DFT results

Compound  Symmetry  Case  Functional  Remark  Result  measured
WCrS2Se2  P3m1  -3% biaxial strain in the (0001) plane, other dimensions held  DFT (PBE)  -  calculated smallest direct gap 0.784 eV  -
CuPt-ordered In₂PAs  -  -  DFT (PBEsol)  -  lowest optical phonon at the zone centre (negative if imaginary) 46.22 cm⁻¹  -
SnCdSeTe  Pm, monoclinic  -  DFT (LDA)  -  density of states within about 0.2 eV of the Fermi level 0.200 states/eV per atom; shear modulus (Hill average) 20.96 GPa; Young's modulus (Hill average) 54.47 GPa; Poisson's ratio (Hill average) 0.299  -
β-MnO2  P42/mnm  -  DFT (PBEsol)  not the ground state  formation energy -1.74 eV/atom  formation enthalpy -520 kJ/mol (298 K, Kubaschewski thermochemical tables)
BaSrTi₂O₆  P4/mmm, tetragonal  ε = +1% along [001], all other strain components zero  DFT (PBE)  doubtful  hole mass (harmonic mean over directions) 1.239 m_e  -
W2Mo2GeSi7  P4mm  -1.2% biaxial strain in the (001) plane  DFT (r2SCAN)  -  lattice constant a 3.185 Å; lattice constant c 15.79 Å; density 8.592 g/cm³; mean distance to the nearest neighbour 2.592 Å; shortest distance from Ge to its first shell of neighbours 2.633 Å; longest distance from Ge to its first shell of neighbours 2.689 Å  -
SnZnTe2  P-4m2  -  PET-MAD-S 1.6 (machine-learned potential)  -  formation energy -0.21 eV/atom  -
ZnPbSeTe  P3m1, trigonal  in the ZnHgSeTe lattice  DFT (PBE)  -  mean distance to the nearest neighbour 2.660 Å; mean distance from the Pb site to its 4 nearest neighbours 2.968 Å  -
MnFePdNi5  P4/mmm  +0.8% biaxial strain in the (100) plane  DFT (PBEsol)  -  magnetic moment 1.22 μB/atom  -
ThCr2Si2-type LaPd₂As₂  -  -  vdW-DF  -  volume 21.4 Å³/atom  -
ZrTi₃O₈  P2/m, monoclinic  -1% (010) biaxial strain  DFT (r2SCAN)  -  volume 10.9 Å³/atom  -
2H-MoTe₂  -  +1% strain applied along the [112̄0] axis  rev-vdW-DF2  -  calculated smallest direct gap 0.995 eV  unstrained MoTe2 (P63/mmc): smallest direct gap 1.03 eV (room-temperature photoluminescence)
PtAgCuAl  Pmmm  -1% biaxial strain in the (001) plane  EAM (force field)  doubtful: it relaxed to a cell whose proportions differ from the given one's by over 8%  volume 14.5 Å³/atom  -
FePtNi₆  Pmm2, orthorhombic  +0.5% (001) biaxial strain  DFT (LDA)  -  density of states within about 0.2 eV of the Fermi level 1.276 states/eV per atom; spin polarisation near the Fermi level -68.53 %; largest spin moment on one atom 2.866 μB  -
CdZn₃Te₄  P3m1, trigonal  -  DFT (PBEsol)  doubtful: it includes the strain energy of another functional's geometry  formation energy -0.36 eV/atom  -
HfTiNb₂O₈  C222, orthorhombic  -  DFT (PBEsol)  -  density 5.815 g/cm³; mean distance to the nearest neighbour 2.003 Å; lattice constant a 5.560 Å; lattice constant b 9.971 Å; lattice constant c 5.565 Å; mean distance from the Nb site to its 6 nearest neighbours 2.014 Å  -
CsCl-type CoAl  -  pressurized to 1.5 GPa  PET-OMAD-S (machine-learned potential)  without LO-TO splitting  highest zone-center phonon 341 cm-1  -
NbWTi₂O₈  Cm, monoclinic  -  PET-OMat-S (machine-learned potential)  doubtful: it relaxed to a cell whose proportions differ from the given one's by over 8%; without LO-TO splitting  highest zone-center phonon 701 cm-1  -
rock-salt ScS  -  +3% (111) biaxial strain  DFT (PBE)  -  lattice constant a 5.275 Å; density 3.493 g/cm³; mean distance to the nearest neighbour 2.638 Å; shortest distance from Sc to its first shell of neighbours 2.638 Å; longest distance from Sc to its first shell of neighbours 2.638 Å; strain normal to the (111) plane -3.038 %  unstrained ScS (Fm-3m): a = 5.192 Å (Guinier powder X-ray diffraction), density 3.59 g/cm³ (pycnometry)
InGaNAs  Pm, monoclinic  +0.5% strain applied along the [010] axis  PBE+D4  -  density of states within about 0.2 eV of the Fermi level 0.099 states/eV per atom  -
Cu2Co3Ni3  P-4m2  -  PET-OMat-S (machine-learned potential)  -  volume 11.1 Å³/atom  -
Sc₂In₃Al₃N₈  Cmm2, orthorhombic  -  DFT (PBE)  -  lattice constant a 6.747 Å; lattice constant b 6.760 Å; lattice constant c 9.473 Å; density 4.822 g/cm³; mean distance to the nearest neighbour 2.017 Å; shortest distance from In to its first shell of neighbours 2.164 Å  -
β-GaS  -  +1.5% (0001) biaxial strain  PET-OMAD-S+D3(BJ) (machine-learned potential)  -  energy relative to the unstrained cell 4.134 meV/atom; mean in-plane stress, positive in tension 2.104 GPa  -
CuAu-ordered InGaP2  P-4m2  -  DFT (r2SCAN)  -  lowest optical phonon at the zone centre (negative if imaginary) 82.20 cm⁻¹  -
Fe₃TlTe₃  P6₃/m, hexagonal  -  DFT (PBEsol)  -  density of states within about 0.4 eV of the Fermi level 0.672 states/eV per atom; spin polarisation near the Fermi level 32.87 %; largest spin moment on one atom 2.065 μB  -
Ti₂S  P3̄m1, trigonal  -  DFT (PBEsol)  -  resistivity times mean free path, ρλ (in the basal plane) 32.01 10⁻¹⁶ Ω m²; resistivity times mean free path, ρλ (along c) 22.55 10⁻¹⁶ Ω m²  -
Sn₂PBr  Amm2, orthorhombic  pressurized to 1.5 GPa  DFT (r2SCAN)  doubtful: the gap is so narrow that the bands may be crossed or inverted  calculated smallest direct gap 0.366 eV  -
ZnCdGa₄O₈  F4̄3m, cubic  -1.5% (001) biaxial strain  SevenNet-l3i5 (machine-learned potential)  -  energy relative to the unstrained cell 2.574 meV/atom; mean in-plane stress, positive in tension -2.439 GPa  -
Li₄NCl  R3̄m, rhombohedral  -  PET-OMat-S (machine-learned potential)  -  shear modulus (Hill average) 29.90 GPa; Young's modulus (Hill average) 71.63 GPa; elastic constant C11 91.50 GPa; elastic constant C12 24.26 GPa; elastic constant C13 14.31 GPa; elastic constant C33 71.34 GPa  -
PbHgSSe  Pmm2, orthorhombic  -  DFT (PBEsol)  -  formation energy -0.26 eV/atom  -
Mo₂Se₃Te  P3m1, trigonal  +0.5% (0001) biaxial strain  PBE0@PBE  -  calculated smallest direct gap 2.300 eV  Mo2Se3Te (alloy, P63/mmc): optical gap 1.42 eV (1 layer, photoluminescence peak)
SnGe  P6₃mc, hexagonal  -1.2% (112̄0) biaxial strain  DFT (PBE)  -  energy relative to the unstrained cell 2.741 meV/atom; mean in-plane stress, positive in tension -1.256 GPa  -